Simulation summary

We ran GGA-PBEsol on rock-salt ThN and found that its computed E_gap is 0.00 eV. We ran rSCAN on NbMoSe2Te2 (No. 10) and found that its DOS within ~0.2 eV of E_F is 0.434 states/eV per atom. We ran GLLB-SC on Cs2NaInCl6 (No. 225) and found that its computed smallest direct gap is 5.942 eV. Experimentally, Cs2NaInCl6 (Fm-3m) has an optical gap of 4.9 eV (powder, UV-vis absorption). We ran GGA-PBEsol on TlGaF4 (No. 119) and found that its elastic stiffness constant C13 is 18.12 GPa, its elastic stiffness constant C33 is 24.66 GPa and its elastic stiffness constant C44 is 9.95 GPa. When Li7Cu2N3 (No. 166) is calculated with GGA-PBE, the G_H is 41.08 GPa, the aggregate Young's modulus Y (VRH) is 102.6 GPa, the elastic stiffness constant C11 is 114.8 GPa, the elastic stiffness constant C12 is 30.07 GPa, the elastic stiffness constant C13 is 21.46 GPa and the elastic stiffness constant C33 is 272.4 GPa. When GeSc2Se2Te2 (I-4m2) (-2% biaxial strain in the (001) plane) is calculated with PET-OMat-S (machine-learned potential), the volume per atom is 25.6 Å3/atom. We ran vdW-DF-C09 on ordered W0.25Mo0.75S2 (No. 44) (+2% biaxial strain in the (010) plane, other dimensions held) and found that its computed smallest direct gap is 1.226 eV. We ran DFT-LDA on LiAuF6 (No. 148) (+1.6% biaxial strain in the (0001) plane) and found that its frequency of the lowest Γ-point optical mode (negative values denote imaginary frequencies) is 169.5 cm⁻¹. When TiN (+2% biaxial strain in the (001) plane) is calculated with PET-MAD-S 1.6 (machine-learned potential) (remark: without LO-TO splitting), the highest Γ-point phonon frequency is 551 cm⁻¹. We ran DFT-LDA on InTe (No. 187) and found that its volume per atom is 34.3 Å3/atom. Experimentally, InTe (Fm-3m) has a volume of 29.22 Å³/atom (diffraction). We ran PET-OMat-S (machine-learned potential) on chalcopyrite AgGaSe2 (No. 122) (-1.6% uniaxial strain along [100]) and found that its E(ε) − E(0) is 0.644 meV per atom and its uniaxial normal stress (compression negative) is -0.502 GPa. When Fe2Pt3Mn3 (No. 99) is calculated with GGA-PBEsol (remark: doubtful), the volume per atom is 12.6 Å3/atom. When Pb2ZrSnO6 (No. 38) is calculated with MS2 (remark: doubtful: it includes the strain energy of another functional's geometry), the energy per atom referenced to the Pmm2 atomic arrangement is -8.262 meV per atom. When ScCdGe (No. 186) is calculated with PET-OMAD-S (machine-learned potential), the elastic stiffness constant C44 is 47.62 GPa and the isotropic Poisson ratio (VRH) is 0.372. We ran AM05 on HfTa2Nb2C5 (No. 1) (Cm order) and found that its DOS within ~0.4 eV of E_F is 0.310 states/eV per atom. When ordered InP0.25As0.5Sb0.25 (No. 160) (+3% biaxial strain in the (0001) plane, other dimensions held) is calculated with GGA-PBEsol, the E(ε) − E(0) is 19.27 meV per atom and the mean in-plane stress σ_∥ (positive = tensile) is 3.312 GPa. When Ba2SrHf3O9 (No. 65) is calculated with SevenNet-0 (machine-learned potential), the volume per atom is 14.6 Å3/atom. We ran PBE+D3(BJ) on In2SbI (P63mc) and found that its bulk modulus K is 17 GPa. We ran PET-OMat-S (machine-learned potential) on Sn3SiO8 (R-3) (+3% biaxial strain in the (10-10) plane) and found that its E(ε) − E(0) is 21.15 meV per atom and its mean in-plane stress σ_∥ (positive = tensile) is 9.935 GPa. We ran GGA-PBE on W and found that its elastic stiffness constant C44 is 144.0 GPa, its isotropic Poisson ratio (VRH) is 0.291, its v_L (polycrystal) is 5.163 km/s, its isotropic aggregate V_S is 2.801 km/s and its Debye temperature (elastic) is 368.2 K. In experiments on W (Im-3m), the C44 is 161 GPa (single crystal, 293 K), the Poisson's ratio is 0.29 (bcc), the longitudinal speed of sound is 5320 m/s (293 K), the transverse speed of sound is 2.89 km/s (ultrasonic) and the Debye temperature is 400 K (bcc). We ran GGA-PBEsol on Mg3Al (Pm-3m) and found that its elastic stiffness constant C44 is 28.21 GPa, its isotropic Poisson ratio (VRH) is 0.275, its v_L (polycrystal) is 6.287 km/s, its isotropic aggregate V_S is 3.501 km/s and its Debye temperature (elastic) is 423.2 K. When 2H-CuInO2 (P63/mmc) (-3% biaxial strain in the (0001) plane) is calculated with GGA-PBEsol (remark: without LO-TO splitting), the highest Γ-point phonon frequency is 720 cm⁻¹. In the lab, unstrained CuInO2 (3-layer polytype, R-3m) shows a highest zone-centre phonon of 678 cm⁻¹ (powder, Raman). We ran PBE+U on AlTaO4 (No. 36) and found that its computed smallest direct gap is 3.201 eV. When ordered In0.5Ga0.5As (No. 5) (C2 order) is calculated with PBE+D3 (remark: doubtful: it includes the strain energy of another functional's geometry), the E_f is -0.28 eV per atom.